First-principles data

BEEF-vdW predicts that MgO3Zn2 (space group P3m1, trigonal) ((0001)-plane biaxial strain: +2%) has a volume of 12.8 Å³ per atom. r2SCAN meta-GGA gives BeCdSSe (space group R3m, rhombohedral) (remark: without LO-TO splitting) a top optical phonon of 524 cm⁻¹. PET-MAD-S 1.6+D3(BJ) (machine-learned potential) gives SSe3SnZr (space group P3m1, trigonal) (under 0.5 GPa pressure) a volume of 24.8 Å³ per atom. r²SCAN-L predicts that BCo2GeY (space group I4mm, tetragonal) has a density of states within about 0.2 eV of the Fermi level of 0.483 states/eV per atom. DFT (PBEsol) predicts that CoRhIn2O8 (space group P-1) (remark: doubtful) has a bulk modulus of 147 GPa. HSE06 hybrid DFT predicts that Ge2LaNi8Y (space group Immm, orthorhombic) has a volume of 14.1 Å³ per atom. HSE06+D3 gives I2Sr (space group R-3m, rhombohedral) a lowest optical phonon at the zone centre (negative if imaginary) of 67.90 cm⁻¹. r2SCAN meta-GGA gives AuPd2Sn2 (space group P-3m1, trigonal) an energy of formation of -0.37 eV per atom. HSE06 hybrid DFT gives ordered Mg0.5Zn0.5TlF3 (space group Fm-3m, cubic) a volume of 14.1 Å³ per atom. DFT (PBEsol) gives Co5Si (space group Cmmm, orthorhombic) a lattice constant a of 3.461 Å, a lattice constant b of 10.40 Å, a lattice constant c of 3.433 Å, a density of 8.679 g/cm³ and a mean distance to the nearest neighbour of 2.412 Å. rVV10 predicts that TiPt2Se6 (space group P-3m1) (at 4 GPa) has a volume of 20.8 Å³ per atom. r2SCAN meta-GGA predicts that LiN9Na2 (space group C2/m, monoclinic) has a mean electron mass of 1.24 electron masses. PBEsol+D3 gives S2Sb2Te (space group R-3m, rhombohedral) ((0001)-plane biaxial strain: +1.5%, cell clamped out of plane) an energy relative to the unstrained cell of 4.749 meV/atom and a mean in-plane stress, positive in tension of 1.957 GPa. r²SCANh predicts that CdTe (space group P42/mnm, tetragonal) has a volume of 36.9 Å³ per atom. Experiment gives CdTe (F-43m) a volume of 34.01 Å³/atom (diffraction). SCAN+rVV10 gives Rb2AsF5 (space group I4mm) (remark: doubtful) a hole mass (harmonic mean over directions) of 5.856 m_e. HSE06 hybrid DFT gives MoNbSi4 (space group C2/m, monoclinic) (remark: without LO-TO splitting) a top optical phonon of 409 cm⁻¹. PET-MAD-S 1.6+D3(BJ) (machine-learned potential) predicts that Be3S3SeZn (space group R3m, rhombohedral) has a lowest optical phonon at the zone centre (negative if imaginary) of 70.72 cm⁻¹, a mean lattice thermal conductivity at 300 K of 28.37 W/(m K), a lattice thermal conductivity across the c axis at 300 K of 37.63 W/(m K), a lattice thermal conductivity along the c axis at 300 K of 9.851 W/(m K) and a mean lattice thermal conductivity at 300 K with a single isotope of each element of 30.20 W/(m K). r2SCAN meta-GGA predicts that BaMg6N6Sr2 (space group P-31m, trigonal) has a mean lattice thermal conductivity at 300 K of 6.279 W/(m K), a lattice thermal conductivity across the c axis at 300 K of 6.931 W/(m K), a lattice thermal conductivity along the c axis at 300 K of 4.974 W/(m K) and a mean lattice thermal conductivity at 300 K with a single isotope of each element of 6.354 W/(m K). DFT (PBEsol) predicts that tetragonal Cu2S has a lowest optical phonon at the zone centre (negative if imaginary) of 53.09 cm⁻¹, a mean lattice thermal conductivity at 300 K of 1.420 W/(m K), a lattice thermal conductivity across the c axis at 300 K of 1.528 W/(m K), a lattice thermal conductivity along the c axis at 300 K of 1.204 W/(m K) and a mean lattice thermal conductivity at 300 K with a single isotope of each element of 1.423 W/(m K). Experimentally, Cu2S (phase not stated) has a thermal conductivity of 0.00418 W/(cm K) (293.2 K, electrical conductivity 370 S/cm) and a thermal conductivity of 0.00418 W/(cm K) (293.2 K). PET-OMAD-S (machine-learned potential) predicts that MgPt6Ag (space group Fm-3m) has a longitudinal speed of sound in a polycrystal of 4.281 km/s, a transverse speed of sound in a polycrystal of 2.078 km/s and an elastic Debye temperature of 281.3 K. HSE06 hybrid DFT predicts that kesterite Cu2ZnGeS4 (space group I-4) has a volume of 18.9 Å³ per atom. HSE06 hybrid DFT gives WP2 (space group C2/m) (+3% uniaxial strain along [100]) a volume of 14.7 Å³ per atom. As measured, unstrained WP2 (C2/m) has a volume of 14.60 Å³/atom (diffraction). r²SCAN+SOC predicts that In3S2 (space group C2/m) has a volume of 24.8 Å³ per atom. DFT-LDA predicts that AlAuCuHf (space group F-43m, cubic) (same cell size and shape as HfIrCuAl) has a density of states within about 0.2 eV of the Fermi level of 0.305 states/eV per atom and a mean Fermi velocity of 7.234 10⁵ m/s. HSE06 hybrid DFT predicts that F6NiPd (space group R-3, rhombohedral) (sheared by +1.5% between the [0001] and [11-20] axes) has a lowest optical phonon at the zone centre (negative if imaginary) of 137.7 cm⁻¹. DFT-LDA gives LaNbO4 (space group P21/c, monoclinic) a computed smallest direct gap of 2.167 eV. In the lab, LaNbO4 (C2/c) shows an optical gap of 4.35 eV (from a fit that allows for excitons, at an unstated temperature, by diffuse reflectance, on a powder). PBEsol+D3 gives BrH4K5 (space group Immm, orthorhombic) (remark: without LO-TO splitting) a top optical phonon of 722 cm⁻¹. DFT (PBEsol) gives InLiSc2 (space group Cmcm, orthorhombic) a volume of 20.9 Å³ per atom. mBEEF predicts that GePb4C (space group Cm) has an energy of formation of 0.54 eV per atom. r2SCAN meta-GGA gives Al2NiRh (space group Cm, monoclinic) a volume of 12.9 Å³ per atom. DFT (PBEsol) predicts that BaBi2Ca2 (space group P-3m1, trigonal) has a hole mass (harmonic mean over directions) of 0.316 m_e, a shear modulus (Hill average) of 16.03 GPa, a Young's modulus (Hill average) of 40.67 GPa, an elastic constant C11 of 51.22 GPa, an elastic constant C12 of 23.09 GPa and an elastic constant C13 of 20.98 GPa. r2SCAN meta-GGA predicts that ClCsF2 (space group Pnnm, orthorhombic) has a volume of 26.4 Å³ per atom.